{"compound": "AlBNP", "space_group": "R3m", "system": "neutral P interstitial, 28-atom cell", "method": "B3LYP", "theoretical widest gap near the Fermi level [eV]": 0.811, "theoretical gap between filled and empty levels [eV]": 0.000}
{"compound": "rhombohedral AlIn2Sc4N7", "space_group": "R3m", "system": "neutral In vacancy (site 2 of 2), 42-atom simulation cell, with respect to the elemental phases", "method": "PBE", "formation energy [eV]": 3.9}
{"compound": "RbMgBO3", "space_group": "P63/mmc", "system": "Si substituting for B, 1 in 6", "method": "TPSS", "net spin moment of the cell [μB]": 1, "largest spin moment on one atom [μB]": 0.237}
{"compound": "cubic Zn3LaO4", "space_group": "P-43m", "method": "r2SCAN", "density [g/cm³]": 5.764, "mean distance to the nearest neighbour [Å]": 2.081, "lattice constant a [Å]": 4.862, "mean distance from Zn to its 4 nearest neighbours [Å]": 2.051, "mean distance from La to its 4 nearest neighbours [Å]": 2.292}
{"compound": "triclinic AlInSO2", "space_group": "P1", "method": "r2SCAN+D3(BJ)", "formation energy [eV per atom]": -2.0}
{"compound": "cubic CoFe7", "space_group": "Im-3m", "system": "Co-site Ni, 1 out of 4", "method": "LDA", "substitution energy [eV]": 0.2}
{"compound": "triclinic ordered K0.5Na1.5BaSnO4", "space_group": "P1", "method": "PBEsol", "remark": "doubtful", "hole mass (harmonic mean over directions) [m_e]": 2.342}
{"compound": "YLaTe6", "system": "neutral Te vacancy (next to 2 La and 4 Te) in a sheet, 32 atoms per supercell", "method": "AM05", "density of states within about 0.4 eV of the Fermi level [states/eV per atom]": 0.252}
{"compound": "trigonal ordered W0.75Mo0.25Se1.75Te0.25", "space_group": "P3m1", "system": "neutral Te self-interstitial, 36-atom simulation cell, with respect to the elemental phases", "method": "PET-OMat-S (machine-learned potential)", "remark": "doubtful: it includes the strain energy of another functional's geometry", "formation energy [eV]": 3.2}
{"compound": "cubic CdCu2Zr", "space_group": "Fm-3m", "system": "(110) surface plane, film thickness 9.1 Å", "method": "PW91", "work function [eV]": 4.1}
{"compound": "Cd2PCl", "system": "(11-20)-oriented film, ~9 Å thick, indexed on the ordered crystal's axes, outermost P replaced by Bi", "method": "r2SCAN+D3(BJ)", "electron affinity [eV]": 3.9}
{"compound": "Sn3GeSe8", "space_group": "P-3m1", "method": "PBE+D3(BJ)", "theoretical gap between filled and empty levels [eV]": 0.000}
{"compound": "rhombohedral C4Si", "space_group": "R-3m", "system": "neutral Si vacancy, 70 atoms per supercell", "method": "r2SCAN", "mean outward shift of the defect site's first shell of neighbours [Å]": -0.083, "largest shift of a host atom [Å]": 0.200}
{"compound": "cotunnite (PbCl2)", "space_group": "Pnma", "system": "(100) surface, 15.1 Å film", "method": "PBEsol", "electron affinity [eV]": 2.9}
{"compound": "rhombohedral Sb", "space_group": "R-3m", "system": "(0001) surface, 18.4 Å film", "method": "LDA", "remark": "doubtful: it includes the strain energy of another functional's geometry", "surface energy [J/m²]": 0.3}
{"compound": "cubic ordered InSe0.25S0.75", "space_group": "Pm-3m", "method": "PBEsol", "bulk modulus [GPa]": 64}
{"compound": "orthorhombic NiCo3Si8", "space_group": "Cmmm", "system": "neutral Ni on the Co site (site 2 of 2), 24 atoms per supercell", "method": "PBEsol", "density of states within about 0.4 eV of the Fermi level [states/eV per atom]": 0.219}
{"compound": "hexagonal ordered Ge0.75Si0.25", "space_group": "P-6m2", "system": "neutral Ge vacancy (next to 1 Ge and 3 Si), silicon-rich, 32 atoms/cell", "method": "r2SCAN", "formation energy [eV]": 3.4}
{"compound": "hexagonal InTe", "space_group": "P63/mmc", "system": "Te-site P, 1 out of 16", "experiment": "InTe (P63/mmc): band gap = 2.1 eV (film, 1 layer, scanning tunnelling spectroscopy)", "method": "HSEsol", "theoretical widest gap near the Fermi level [eV]": 0.606, "theoretical gap between filled and empty levels [eV]": 0.000}
{"compound": "B2 AlNi", "space_group": "Pm-3m", "system": "neutral Ni on the Al site, nickel-rich, 32 atoms/cell", "method": "MACE-MPA-0 (machine-learned potential)", "formation energy [eV]": -0.4}
{"compound": "AuCu3-type YIn3", "space_group": "Pm-3m", "system": "neutral In-on-Y antisite, 32-atom cell, In-rich", "method": "AM05", "remark": "doubtful: it includes the strain energy of another functional's geometry", "formation energy [eV]": 0.9}
{"compound": "trigonal SnSi2CGe2", "space_group": "P3m1", "system": "neutral Si on the Ge site (next to 4 Si), 24-atom simulation cell, with respect to the elemental phases", "method": "PBE+D3(BJ)", "remark": "doubtful: it includes the strain energy of another functional's geometry", "formation energy [eV]": -0.1}
{"compound": "W2SSe3", "space_group": "P3m1", "system": "Nb substituting for W (next to 3 S and 3 Se), 1 in 8", "method": "r2SCAN+D3(BJ)", "lattice constant a [Å]": 3.291, "lattice constant c [Å]": 12.74, "mean distance from the doped site to its 6 nearest neighbours [Å]": 2.507, "change in volume per atom [%]": 0.496}
{"compound": "WZrS2Te2", "space_group": "P-6m2", "method": "r2SCAN+rVV10", "density of states within about 0.4 eV of the Fermi level [states/eV per atom]": 0.501}
{"compound": "Li3Mg5", "space_group": "Im-3m", "method": "PBEsol", "density of states within about 0.4 eV of the Fermi level [states/eV per atom]": 0.352, "highest zone-centre vibration of the computed cell [cm⁻¹]": 314.8, "energy of mixing from Li and Mg in the Im-3m structure [meV/atom]": -63.33}
{"compound": "hexagonal Al3La2Si", "space_group": "P-6m2", "system": "neutral Si vacancy, 24-atom simulation cell, with respect to the elemental phases", "method": "PET-OMat-S (machine-learned potential)", "formation energy [eV]": 2.2}
{"compound": "FeB-type ThSi", "system": "Th-site La, 1 out of 16", "method": "r2SCAN+SOC", "density of states within about 0.4 eV of the Fermi level [states/eV per atom]": 0.658}
{"compound": "rhombohedral Fe6RuOsC8", "space_group": "R3", "method": "r2SCAN", "remark": "doubtful: it includes the strain energy of another functional's geometry", "energy of mixing from RuFe3C4 and OsFe3C4 in the R3 structure [meV/atom]": -0.061}
{"compound": "Ge", "system": "(001) surface plane, H-terminated 21.3 Å slab", "method": "PBEsol", "distance between the film's outermost nuclei other than H [Å]": 19.79, "shortest distance between two atoms other than H [Å]": 2.442}
{"compound": "trigonal Mo2MnMgN4", "space_group": "P-3m1", "system": "(11-20) surface plane, film thickness 7.1 Å", "method": "HSE03", "largest spin moment on one atom [μB]": 3.303}
{"compound": "MgZn2Te3", "system": "(100) film, about 11 Å thick ({110} on the underlying cubic axes), with O for the outermost Te", "method": "r2SCAN+D3(BJ)", "ionization potential [eV]": 4.2}
{"compound": "WNbSe4", "system": "2D slab", "method": "rev-vdW-DF2", "work function [eV]": 5.5}